DFT results

Compound, Space group, System, measured, Theory, Remark, Vacuum work function [eV]
Fe2Co, "Fmmm, #69", "(010) slab, 9.9 Å film", -, r²SCAN, -, 4.95
FeB-type TiSi, -, "(010) slab, 9.1 Å film", -, r²SCAN, -, 3.94
TiMoN, Imma, "(110) surface, 4.5 Å film", -, PBEsol, -, 3.70
HfTaC2, P4/mmm, "(110) surface, 4.6 Å film", -, PBE, -, 3.12
orthorhombic WP2, -, "(010) slab, 16.7 Å film", -, PBEsol, -, 4.96
HfZrN2, "P-6m2, #187", "(11-20) slab, 9.4 Å film", -, PBE, -, 3.82
PtNiSi, "F-43m, #216", "(110) slab, 5.8 Å film", -, PBEsol, -, 4.93
B2 NiAl, "Pm-3m, #221", "(110) slab, 14.2 Å film", "work function = 4.8 eV (single crystal, (110) face)", PBEsol, -, 4.82
Fe3Co2, "R-3m, #166", "(0001) slab, 4.1 Å film", -, PBE, -, 4.35
Pd2BiSb, "P-6m2, #187", "(11-20) slab, 6.3 Å film", -, r2SCAN+rVV10, -, 4.54
CuO, P42/mmc, "(101) surface, 10.3 Å film", "CuO (tenorite, C2/c): work function = 5.3 eV", PBE, -, 5.45
MoCrSi2, "P21, #4", "(001) slab, 9.4 Å film", -, PBEsol, doubtful, 4.08
Zr4CN3, "C2/m, #12", "(010) slab, 8.0 Å film", -, r²SCAN, -, 3.68
AuCuBi, P4/nmm, "(100) surface, 10.5 Å film", -, PBE, -, 4.45
Sn5SeTe4, "R-3m, #166", "(11-20) slab, 6.6 Å film", -, r²SCAN, -, 4.36
NbSeTe, "P63mc, #186", "2D sheet, 2 layers", -, SCAN, doubtful, 5.38